DFT results

Within MACE-MPA-0 (machine-learned potential), CoAl7 in P2/m, No. 10 is found to have a modulus of rigidity (Hill average) of 32.72 GPa, an aggregate Young's modulus Y (VRH) of 87.90 GPa, a Poisson's ratio νH in the Hill approximation of 0.343, a speed of sound (longitudinal, polycrystalline) of 6.339 km s⁻¹, an aggregate shear-wave velocity VS of 3.098 km s⁻¹ and a Debye characteristic temperature from elastic data of 419.3 K.
Within PET-OMat-S (machine-learned potential), BTaO4 in F-43m, No. 216 is found to have a modulus of rigidity (Hill average) of 37.59 GPa, an aggregate Young's modulus Y (VRH) of 103.0 GPa, a Poisson's ratio νH in the Hill approximation of 0.370, a speed of sound (longitudinal, polycrystalline) of 6.922 km s⁻¹, an aggregate shear-wave velocity VS of 3.147 km s⁻¹ and a Debye characteristic temperature from elastic data of 398.3 K.
Within PBEsol, SrMg2Ag4 in I4/mmm, No. 139 is found to have a modulus of rigidity (Hill average) of 23.96 GPa, an aggregate Young's modulus Y (VRH) of 63.48 GPa, an elastic tensor component C11 of 102.8 GPa, an elastic tensor component C12 of 54.03 GPa, an elastic tensor component C13 of 31.17 GPa and an elastic tensor component C33 of 106.4 GPa.
Within PET-OMAD-S (machine-learned potential), ZrTaVSi6 in P2, No. 3 is found to have a modulus of rigidity (Hill average) of 110.0 GPa, an aggregate Young's modulus Y (VRH) of 267.2 GPa, a Poisson's ratio νH in the Hill approximation of 0.215, a speed of sound (longitudinal, polycrystalline) of 6.919 km s⁻¹, an aggregate shear-wave velocity VS of 4.169 km s⁻¹ and a Debye characteristic temperature from elastic data of 565.0 K.
AlGa3O6 in Cm, No. 8 was studied in PET-OMAD-S (machine-learned potential), where its modulus of rigidity (Hill average) equals 82.28 GPa, its aggregate Young's modulus Y (VRH) equals 212.5 GPa, its highest zone-center phonon frequency of the computed cell equals 749.5 1/cm, its formation energy referenced to the C2/m phases of Ga2O3 and Al2O3 equals 16.32 meV atom⁻¹, its Poisson's ratio νH in the Hill approximation equals 0.291 and its speed of sound (longitudinal, polycrystalline) equals 7.236 km s⁻¹.
Sr2AuN in R-3m, No. 166 was studied in MACE-MPA-0 (machine-learned potential), where its modulus of rigidity (Hill average) equals 24.08 GPa, its aggregate Young's modulus Y (VRH) equals 61.34 GPa, its elastic tensor component C11 equals 76.26 GPa, its elastic tensor component C12 equals 29.67 GPa, its elastic tensor component C13 equals 30.70 GPa and its elastic tensor component C33 equals 71.63 GPa.
Cu5S4Te in R3m, No. 160 was studied in MACE-MPA-0 (machine-learned potential), where its modulus of rigidity (Hill average) equals 17.61 GPa, its aggregate Young's modulus Y (VRH) equals 48.62 GPa, its elastic tensor component C11 equals 91.09 GPa, its elastic tensor component C12 equals 59.47 GPa, its elastic tensor component C13 equals 49.96 GPa and its elastic tensor component C33 equals 108.5 GPa.
Within PET-MAD-S 1.6 (machine-learned potential), Al6As5Sb in P3m1 is found to have a modulus of rigidity (Hill average) of 36.80 GPa, an aggregate Young's modulus Y (VRH) of 92.97 GPa, an elastic tensor component C11 of 117.8 GPa, an elastic tensor component C12 of 44.41 GPa, an elastic tensor component C13 of 30.87 GPa and an elastic tensor component C33 of 141.4 GPa.
Experimentally, GeO2 (P3221) has a C11 of 64 GPa (single crystal, Brillouin scattering), a C12 of 22 GPa (single crystal, Brillouin scattering) and a C13 of 32 GPa (single crystal, Brillouin scattering). Experimentally, GeO2 (amorphous, vitreous) has a shear modulus of 18.9 GPa (77 K) and a Young's modulus of 45 GPa (77 K). Within PBEsol, α-quartz GeO2 in P3221 is found to have a modulus of rigidity (Hill average) of 25.22 GPa, an aggregate Young's modulus Y (VRH) of 62.06 GPa, an elastic tensor component C11 of 57.76 GPa, an elastic tensor component C12 of 21.31 GPa and an elastic tensor component C13 of 24.12 GPa.
Hf2TiNbGe2 in P-4m2, No. 115 was studied in PET-OMat-S (machine-learned potential), where its modulus of rigidity (Hill average) equals 60.14 GPa, its aggregate Young's modulus Y (VRH) equals 158.0 GPa, its elastic tensor component C11 equals 178.2 GPa, its elastic tensor component C12 equals 146.7 GPa, its elastic tensor component C13 equals 87.01 GPa and its elastic tensor component C33 equals 277.7 GPa.
TiIrCu2 in P4/mmm was studied in PET-OMat-S (machine-learned potential), where its modulus of rigidity (Hill average) equals 65.94 GPa, its aggregate Young's modulus Y (VRH) equals 176.3 GPa, its elastic tensor component C11 equals 256.6 GPa, its elastic tensor component C12 equals 175.1 GPa, its elastic tensor component C13 equals 134.4 GPa and its elastic tensor component C33 equals 233.0 GPa.
KSrSb in P63/mmc, No. 194 was studied in PET-OMAD-S (machine-learned potential), where its modulus of rigidity (Hill average) equals 17.22 GPa, its aggregate Young's modulus Y (VRH) equals 42.31 GPa, its elastic tensor component C11 equals 51.15 GPa, its elastic tensor component C12 equals 21.49 GPa, its elastic tensor component C13 equals 11.90 GPa and its elastic tensor component C33 equals 43.62 GPa.
ZrCdAg2 in I-4m2, No. 119 was studied in PET-OMAD-S (machine-learned potential), where its modulus of rigidity (Hill average) equals 27.32 GPa, its aggregate Young's modulus Y (VRH) equals 75.53 GPa, its elastic tensor component C11 equals 171.7 GPa, its elastic tensor component C12 equals 46.74 GPa, its elastic tensor component C13 equals 102.7 GPa and its elastic tensor component C33 equals 116.6 GPa.
In the lab, CaMoO4 (I41/a) shows a shear modulus of 40 GPa and a Young's modulus of 103 GPa. Within PBEsol, calcium molybdate in I41/amd, No. 141 is found to have a modulus of rigidity (Hill average) of 27.59 GPa, an aggregate Young's modulus Y (VRH) of 74.03 GPa, an elastic tensor component C11 of 146.6 GPa, an elastic tensor component C12 of 34.41 GPa, an elastic tensor component C13 of 46.53 GPa and an elastic tensor component C33 of 153.5 GPa.
Within SevenNet-l3i5 (machine-learned potential), Li2CdSiSe3Te in Cm, No. 8 is found to have a modulus of rigidity (Hill average) of 11.90 GPa, an aggregate Young's modulus Y (VRH) of 31.58 GPa, a highest zone-center phonon frequency of the computed cell of 411.4 1/cm, a Poisson's ratio νH in the Hill approximation of 0.327, a speed of sound (longitudinal, polycrystalline) of 3.357 km s⁻¹ and an aggregate shear-wave velocity VS of 1.701 km s⁻¹.
MgZn3Y2Si4 in Fmmm, No. 69 was studied in PET-MAD-S 1.6 (machine-learned potential), where its modulus of rigidity (Hill average) equals 39.30 GPa, its aggregate Young's modulus Y (VRH) equals 100.8 GPa, its highest zone-center phonon frequency of the computed cell equals 469.5 1/cm, its Poisson's ratio νH in the Hill approximation equals 0.282, its speed of sound (longitudinal, polycrystalline) equals 5.223 km s⁻¹ and its aggregate shear-wave velocity VS equals 2.878 km s⁻¹.
Within PBEsol, Ba2CdSeO6 in Fm-3m, No. 225 is found to have a modulus of rigidity (Hill average) of 62.78 GPa, an aggregate Young's modulus Y (VRH) of 161.8 GPa, an elastic tensor component C11 of 215.1 GPa, an elastic tensor component C12 of 83.86 GPa, an elastic tensor component C44 of 60.97 GPa and a Poisson's ratio νH in the Hill approximation of 0.289.
Within PBEsol, SrAl2S4 in I422 is found to have a modulus of rigidity (Hill average) of 24.99 GPa, an aggregate Young's modulus Y (VRH) of 62.04 GPa, an elastic tensor component C11 of 61.65 GPa, an elastic tensor component C12 of 22.24 GPa and an elastic tensor component C13 of 20.12 GPa.
Within PET-MAD-S 1.6 (machine-learned potential), CsNaLiTaS4 in I-4, No. 82 is found to have a modulus of rigidity (Hill average) of 10.29 GPa, an aggregate Young's modulus Y (VRH) of 27.18 GPa, a highest zone-center phonon frequency of the computed cell of 429.1 1/cm, a formation energy referenced to the I-42m phases of CsNa2TaS4 and CsLi2TaS4 of -9.795 meV atom⁻¹, a Poisson's ratio νH in the Hill approximation of 0.321 and a speed of sound (longitudinal, polycrystalline) of 3.330 km s⁻¹.
CsCl-type LuPd in Pm-3m was studied in PET-OMAD-S (machine-learned potential), where its modulus of rigidity (Hill average) equals 34.57 GPa, its aggregate Young's modulus Y (VRH) equals 93.11 GPa, its elastic tensor component C11 equals 144.9 GPa, its elastic tensor component C12 equals 79.31 GPa, its elastic tensor component C44 equals 35.80 GPa and its Poisson's ratio νH in the Hill approximation equals 0.347.
Within PET-MAD-S 1.6 (machine-learned potential), In5As3Sb2 in Imm2, No. 44 is found to have a modulus of rigidity (Hill average) of 22.69 GPa, an aggregate Young's modulus Y (VRH) of 59.06 GPa, a Poisson's ratio νH in the Hill approximation of 0.301, an empirical Vickers hardness estimate of 3.427 GPa, a speed of sound (longitudinal, polycrystalline) of 3.773 km s⁻¹ and an aggregate shear-wave velocity VS of 2.012 km s⁻¹.
ScWN3 in Pmc21 was studied in PET-MAD-S 1.6 (machine-learned potential), where its modulus of rigidity (Hill average) equals 66.44 GPa, its aggregate Young's modulus Y (VRH) equals 176.3 GPa, its Poisson's ratio νH in the Hill approximation equals 0.327, its speed of sound (longitudinal, polycrystalline) equals 5.826 km s⁻¹, its aggregate shear-wave velocity VS equals 2.956 km s⁻¹ and its Debye characteristic temperature from elastic data equals 432.9 K.
Ta5Mo in C2/m, No. 12 was studied in PET-OMat-S (machine-learned potential), where its modulus of rigidity (Hill average) equals 47.82 GPa, its aggregate Young's modulus Y (VRH) equals 132.7 GPa, its Poisson's ratio νH in the Hill approximation equals 0.387, its speed of sound (longitudinal, polycrystalline) equals 4.089 km s⁻¹, its aggregate shear-wave velocity VS equals 1.754 km s⁻¹ and its Debye characteristic temperature from elastic data equals 225.9 K.
Cd3HgSSe2Te in Cm, No. 8 was studied in PET-OMat-S (machine-learned potential), where its modulus of rigidity (Hill average) equals 14.24 GPa, its aggregate Young's modulus Y (VRH) equals 38.47 GPa, its highest zone-center phonon frequency of the computed cell equals 243.5 1/cm, its formation energy referenced to the I-42m phases of Cd4SSe2Te and Hg4SSe2Te equals 3.035 meV atom⁻¹, its Poisson's ratio νH in the Hill approximation equals 0.351 and its speed of sound (longitudinal, polycrystalline) equals 3.266 km s⁻¹.